Simulation summary

Ge at the Si position (Ge_Si) in hexagonal Nb5Si3 (on 1 of 12 sublattice sites) was studied in hybrid DFT (HSE06), where its ΔE_sub equals 0.2 eV. The (11-20) facet of B4 Cr1 Ta1 (No. 191) (6.1-Å-thick slab) was studied in DFT (r2SCAN), where its theoretical energy gap equals 0.0 eV. Within DFT (PBEsol), the (0001) surface of Y2Pd6B (R-3m) (18.5 Å film) is found to have an E_surf of 1.4 J/m^2. Within r2SCAN-L, a neutral Pt vacancy in ZrPtSe2Te2 (P-3m1) (24-atom cell, from the pure elements) (remark: doubtful: it includes the strain energy of another functional's geometry) is found to have an energy of formation of 2.5 eV. The (101) facet of Br4 Cl2 Mn1 Tl2 (No. 139) (17.1-Å-thick slab) was studied in HISS, where its CBM depth below vacuum equals 6.3 eV. Within hybrid DFT (HSE06), Se at the Cl position (Se_Cl) in Cl1 H2 Li1 O1 (No. 51) (on 1 of 8 sublattice sites) is found to have a lattice parameter a of 5.872 angstrom, a lattice constant b of 3.942 angstrom, a c-axis length of 5.037 angstrom, an avg. dopant–NN distance (2 neighbors) of 2.253 angstrom and a relative change in volume per atom of 2.349 %. The (11-20) surface of Al2PAs (R-3m) (3.6 Å film) was studied in r2SCAN+D4, where its E_vac − E_VBM equals 4.7 eV. Within hybrid DFT (HSE06), Sb at the Se position (Sb_Se) (site 1 of 4) in ordered Mg0.25Cd0.75Se (No. 156) (on 1 of 16 sublattice sites) is found to have a theoretical energy gap between occupied and unoccupied states of 0.000 eV. N1 Ti3 Zr1 (No. 221) was studied in DFT (r2SCAN), where its mean density of states in a window of roughly ±0.4 eV centred on EF equals 0.947 states/eV per atom. NaCl-type HfC was studied in PBEsol+SOC, where its mean density of states in a window of roughly ±0.4 eV centred on EF equals 0.138 states/eV per atom. Within DFT (LDA), Sn1 Te1 (No. 62) (remark: doubtful: the gap is so narrow that the bands may be crossed or inverted) is found to have a theoretical energy gap of 0.1 eV. In the lab, Sn1 Te1 (phase not stated) shows a band gap of 0.3 eV (4.2 K, direct, band order inverted at L). Within PBEsol+DMFT, the (110) facet of Mn2 Si1 W1 (No. 225) (10.1-Å-thick slab) is found to have a largest paramagnetic-state d-shell local moment at long times of 0.966 Bohr magnetons, an instantaneous d-shell moment (maximum over sites) of 2.167 Bohr magnetons and a mass enhancement m*/m of 1.709. Hg at the Cu position (Hg_Cu) in Ca1 Cu2 O4 (No. 53) (on 1 of 8 sublattice sites) was studied in WC (remark: doubtful), where its theoretical maximum bandgap in the neighbourhood of the Fermi energy equals 0.378 eV. Within DFT (r2SCAN), Cu1 Ga1 Se2 (No. 121) is found to have a volume per atom of 24 Å^3/atom. When Cu1 Ga1 Se2 (I-42d) is measured, the volume is 21.76 Å³/atom (293 K, diffraction). Bi at the Sn position (Bi_Sn) in Ba3 Mn1 O9 Sn2 (No. 164) (on 1 of 4 sublattice sites) was studied in DFT (PBEsol), where its theoretical energy gap between occupied and unoccupied states equals 0.000 eV. The (10-10) facet of Co1 Nb2 Ni3 (No. 194) (8.2-Å-thick slab) was studied in DFT (r2SCAN), where its magnetization M equals 0.7 μB/atom. Within hybrid DFT (HSE06), Se at the Ga position (Se_Ga) in Ga1 In1 O4 Zn1 (No. 160) (on 1 of 4 sublattice sites) is found to have a theoretical maximum bandgap in the neighbourhood of the Fermi energy of 1.703 eV, a theoretical energy gap between occupied and unoccupied states of 1.703 eV, a net spin magnetisation per cell of 1 Bohr magnetons and a maximum local spin moment of 0.454 Bohr magnetons. When undoped Ga1 In1 O4 Zn1 (R-3m) is measured, the band gap is 3.5 eV (single crystal). Cl1 Cs1 F2 (No. 58) was studied in DFT (LDA) (remark: doubtful), where its average electron effective mass equals 2.51 m_0. Au substituting for Ir in Cr5Ir (P4/mmm) (1 in 4) was studied in PBEsol+DMFT, where its largest paramagnetic-state d-shell local moment at long times equals 1.324 Bohr magnetons and its instantaneous d-shell moment (maximum over sites) equals 2.479 Bohr magnetons. A neutral Cr antisite on the N site (Cr_N) in Cr3 N1 (No. 149) (N-rich case, periodic cell with 24 atoms) was studied in r2SCAN+rVV10 (remark: doubtful: it includes the strain energy of another functional's geometry), where its energy of formation equals 5.8 eV. Within hybrid DFT (HSE06), Zn4S3Te (P-4m2) is found to have a theoretical maximum bandgap in the neighbourhood of the Fermi energy of 2.076 eV and a theoretical energy gap between occupied and unoccupied states of 2.076 eV. Within BEEF-vdW, a neutral Ni vacancy (V_Ni) (site 5 of 5) in As1 Mn1 Ni14 (No. 123) (pure-element reservoirs, 32-atom supercell) (remark: doubtful: it includes the strain energy of another functional's geometry) is found to have an energy of formation of 1.1 eV. Within DD-PBE0, Ti at the Al position (Ti_Al) in calcium titanate-type MgAl2O4 (on 1 of 12 sublattice sites) is found to have a theoretical maximum bandgap in the neighbourhood of the Fermi energy of 5.134 eV, a theoretical energy gap between occupied and unoccupied states of 5.134 eV, a net spin magnetisation per cell of 1 Bohr magnetons and a maximum local spin moment of 0.869 Bohr magnetons. Within DFT (r2SCAN), Hf6TiN7 (I4/mmm) is found to have a lattice parameter a of 3.177 angstrom and a c-axis length of 31.50 angstrom.